Calculated properties

monoclinic gallia | PBEsol (remark: without LO-TO splitting) | top zone-centre optical mode 733 cm-1 [observed: highest zone-centre phonon 767.3 cm⁻¹ (beta, monoclinic, 293 K, polarized micro-Raman)]
W6Ni7 (space group R-3m) | PBEsol | formation enthalpy 0.0 eV/atom
Sn2MnTe2F2 (space group P-4m2) | r2SCAN | mean atomic volume 24 Å³ per atom
bismuth indate (BiInO3) (space group Pna2_1), uniaxially strained by -1.6% along [010] | r2SCAN | length of lattice vector a 6.011 Å | unit-cell edge length b 5.547 Å | lattice constant c 8.459 Å | density ρ 8.755 g cm⁻³ | average nearest-neighbor distance ⟨dNN⟩ 2.162 Å | shortest O–X distance (X in the first shell) 2.141 Å [observed: BiInO3 (Pna21): a = 5.955, b = 5.602, c = 8.386 Å (diffraction, on the paper's own axes)]
Fr3Rb2AgSbP (space group R3m) | PET-MAD-S 1.6 (machine-learned potential) (remark: without LO-TO splitting) | top zone-centre optical mode 282 cm-1
ilmenite-type zinc tin trioxide, uniaxially strained by +1% along [0001] | r2SCAN | length of lattice vector a 5.298 Å | lattice constant c 14.22 Å | density ρ 6.691 g cm⁻³ | average nearest-neighbor distance ⟨dNN⟩ 2.038 Å | shortest Zn–X distance (X in the first shell) 2.036 Å | longest Zn–neighbour distance in the first coordination sphere 2.299 Å [observed: unstrained ZnSnO3 (R-3): a = 5.284, c = 14.091 Å (powder, X-ray diffraction)]
TiMn2In intermetallic (space group P4/mmm), at the lattice parameters of TiMn2Al | PBEsol (remark: doubtful) | theoretical bandgap energy 0.0 eV
In2ScAlO6 (space group C2/m) | HSE06 | electron band mass 0.33 m_e
C10H3Br2Cl2IN2 (space group P1) | rVV10 (remark: doubtful) | hole effective mass (harmonic mean over directions) 5.793 m_e
Pt5Ni intermetallic (space group Cmmm) | LDA (remark: doubtful: it includes the strain energy of another functional's geometry) | formation enthalpy 0.0 eV/atom
LiAgIn2Se4 (space group Fmm2) | r2SCAN | theoretical bandgap energy 1.0 eV
MgLaPt intermetallic (space group C2/m), at a pressure of 2 GPa | r2SCAN | mean atomic volume 24 Å³ per atom
Ir4CuNi3 intermetallic (space group Fmm2) | LDA | density of states within about 0.2 eV of the Fermi energy 1.293 states/eV per atom
SnZn3 intermetallic (space group Pm-3m) | OFR2 | formation enthalpy 0.2 eV/atom
AuCuSO (space group R3m) | LDA+U | density of states within about 0.2 eV of the Fermi energy 0.529 states/eV per atom | average Fermi velocity 3.018 10⁵ m/s
Ba2Pd4AuBi3 intermetallic (space group P-4m2), at the lattice parameters of Ba2Pd4AuSb3 | r2SCAN | theoretical bandgap energy 0.0 eV
BaAlBO3F2 (space group P6_3/m), at a pressure of 12 GPa | PET-OMAD-S (machine-learned potential) | mean atomic volume 11 Å³ per atom [observed: BaAlBO3F2 (P63/m) at ambient pressure: volume 12.12 Å³/atom (diffraction)]
TiNi5 intermetallic (space group Cmmm) | PBEsol | density of states within about 0.2 eV of the Fermi energy 1.050 states/eV per atom | G_VRH 94.67 GPa | VRH Young's modulus 248.4 GPa | Poisson's ratio (Voigt–Reuss–Hill average) 0.312 | isotropic aggregate VP 6.341 km/s | transverse sound velocity vt of the polycrystalline aggregate 3.315 km/s
CoPtPd2Si5 (cobalt platinum palladium silicide) (space group P3m1), uniaxially strained by +3% along [0001] | AM05 | density of states within about 0.2 eV of the Fermi energy 0.363 states/eV per atom
SnZn6S7 (tin zinc sulfide) (space group R3m) | HSE06 | theoretical smallest valence-to-conduction band gap at the same k-point 1.326 eV | median energy of optical transitions 6.642 eV
rhodium aluminide (RhAl) (space group P2_13), at the lattice parameters of PdAl | PBEsol | theoretical bandgap energy 0.0 eV
Sn2Ge3STe4 (space group C2/m) | PBEsol | mean atomic volume 26 Å³ per atom
Co3Ru2 intermetallic (space group P4/mmm) | r2SCAN | theoretical bandgap energy 0.0 eV
CaRhCl6 (space group R-3) | LDA | density of states within about 0.2 eV of the Fermi energy 0.780 states/eV per atom
C10H10Br2N2 (space group P-1), at a pressure of 3 GPa | rVV10 (remark: without LO-TO splitting) | top zone-centre optical mode 3177 cm-1
NiBeZn2S4 (nickel beryllium zinc sulfide) (space group I-42m) | PET-OMat-S (machine-learned potential) (remark: without LO-TO splitting) | top zone-centre optical mode 493 cm-1
VPt intermetallic (space group Pm-3m) | r2SCAN | formation enthalpy -0.4 eV/atom
CdSnSeTe, freestanding sheet, -1% equibiaxial in-plane strain | LDA | density of states within about 0.2 eV of the Fermi energy 0.257 states/eV per atom | E_strained − E_unstrained 1.160 meV/atom | mean normal membrane stress (tension positive) -0.295 N/m
hexalithium uranate (Li6UO6) (space group R-3m), uniaxially strained by +1% along [1-100] | r2SCAN | static relative permittivity 7
TaNiCo2 intermetallic (space group P4/mmm) | EAM (force field) | bulk modulus B 220 GPa
Ca2CdO3 (space group Immm) | HSE06 | length of lattice vector a 3.386 Å | unit-cell edge length b 4.781 Å | lattice constant c 10.08 Å | density ρ 4.899 g cm⁻³ | average nearest-neighbor distance ⟨dNN⟩ 2.381 Å
InPd6Te (indium palladium telluride) (space group P4/mmm) | optB88-vdW | mean atomic volume 17 Å³ per atom